With DFT-LDA, we obtain for InGa3P4 (space group R3m) (+2.4% uniaxial strain along [1-100]) a V/N of 21.2 A^3/atom.

With PBE0, we obtain for SnO2 (space group P3121) (+0.5% biaxial strain in the (10-10) plane) a calculated min. direct gap of 4.172 eV. Experimentally, unstrained SnO2 (rutile, P42/mnm) has a band gap of 3.8 eV (powder, UV-vis-NIR diffuse reflectance).

With PBE+D3(BJ), we obtain for AuAlBr4 (space group R-3m, No. 166) a V/N of 25.1 A^3/atom.

Calculations on Sn2Re2SeTe7 (space group P3m1, No. 156) with HSEsol (remark: doubtful) yield a magnetization M of 0.07 μ_B/atom.

With AM05, we obtain for Na2Mg3Te4 (space group P-43m) an electron effective mass of 0.19 m₀.

With DFT (PBE), we obtain for ScPb2SbO6 (space group P4/mmm, No. 123) (P4/mmm order with 67% unlike pairs) (remark: doubtful: it includes the strain energy of another functional's geometry) an energy relative to the Fm-3m ordering of 38.99 meV/atom.

With rev-vdW-DF2, we obtain for Pb4SSe2Te (space group Pmm2, No. 25) (-4.5% biaxial strain in the (001) plane, other dimensions held) a mean nearest-neighbour (NN) spacing of 2.955 angstrom, a distance from lead to the closest atom in its first coordination shell of 2.881 angstrom and a distance from Pb to its farthest first-shell neighbor of 3.393 angstrom.

With RPBE, we obtain for Ta2O5 (space group C2/m, No. 12) a V/N of 18.7 A^3/atom. Measurements on Ta2O5 (Pmmm) find a volume of 12.73 Å³/atom (diffraction).

With revTPSS, we obtain for W2C (space group Pnnm) a V/N of 12.3 A^3/atom.

With DFT (PBE), we obtain for Pb2ZrRuO6 (space group C2/m, No. 12) a magnetization M of 0.20 μ_B/atom.

With DFT (PBEsol), we obtain for a sheet of BiInSb4Te9 (-1.6% biaxial strain in its plane) an electron effective mass of 0.45 m₀.

With rev-vdW-DF2, we obtain for Ba2TiPbO6 (space group P4/mmm, No. 123) a calculated min. direct gap of 0.528 eV.

With DFT (PBEsol), we obtain for Pb2GeSe3 (space group P-3m1, No. 164) (P-3m1 order with 17% unlike pairs) a total energy with respect to the P-3m1 configuration with 33% unlike-atom pairs of 1.366 meV/atom.

Calculations on ordered Ge0.125Si0.875C (space group R3m, No. 160) (-1% uniaxial strain along [0001]) with DFT (PBE) yield a V/N of 10.6 A^3/atom.

With DFT (PBEsol), we obtain for B2 NbRu (space group Pm-3m) a DOS near E_F (about ±0.2 eV) of 1.532 states/eV per atom and a mean Fermi velocity ⟨v_F⟩ of 3.448 10⁵ m/s.

Calculations on ordered Zr0.75Ti0.25N (space group Pm-3m, No. 221) with SevenNet-0 (machine-learned potential) yield a formation energy from the elements of -1.69 eV atom⁻¹.

With DFT (PBEsol), we obtain for GeSi2O6 (space group C222) (-2.25% biaxial strain in the (001) plane) a V/N of 14.4 A^3/atom.

With PBE+D3(BJ), we obtain for WMoSe2Te2 (space group P3m1, No. 156) (+2.25% shear strain between [11-20] and [0001]) a mean nearest-neighbour (NN) spacing of 2.598 angstrom, a distance from selenium to the closest atom in its first coordination shell of 2.536 angstrom and a distance from Se to its farthest first-shell neighbor of 2.549 angstrom.

Calculations on Pb4Zn2SeTe5 (space group Pm, No. 6) (-1% uniaxial strain along [100]) with DFT (PBE) yield an E_strained − E_unstrained of 0.213 meV/atom and an axial stress under uniaxial loading (tensile positive) of -0.153 GPa.

Calculations on rhombohedral Sb (space group R-3m, No. 166) (+2% uniaxial strain along [11-20]) with DFT (r2SCAN) (remark: without LO-TO splitting) yield a highest phonon wavenumber at q = 0 (without LO–TO splitting) of 154 cm-1. Experimentally, unstrained Sb (rhombohedral beta-phase (grey arsenic type), R-3m) has a highest zone-centre phonon of 149.2 cm⁻¹ (Raman spectroscopy).

Calculations on Cu2SnS3 (space group Cc) (-3% biaxial strain in the (001) plane, other dimensions held) with PW91 yield an E_strained − E_unstrained of 19.94 meV/atom and a direction-averaged in-plane stress σ_ip (positive for tension) of -5.444 GPa.

Calculations on Ti2CN (space group R-3m) with DFT (PBE) yield a DOS near E_F (about ±0.2 eV) of 0.329 states/eV per atom.

Calculations on Sc2AgCuCl8 (space group P-4) (+4.5% biaxial strain in the (110) plane, other dimensions held) with DFT (PBE) (remark: doubtful) yield a hole effective mass (harmonic mean over directions) of 7.569 m₀.

Calculations on K2PdCl4 (space group P4/mmm, No. 123) (+1.5% biaxial strain in the (001) plane, other dimensions held) with PET-OMAD-S+D3(BJ) (machine-learned potential) yield a lowest ω_opt(Γ) (< 0 if imaginary) of 86.22 cm-1.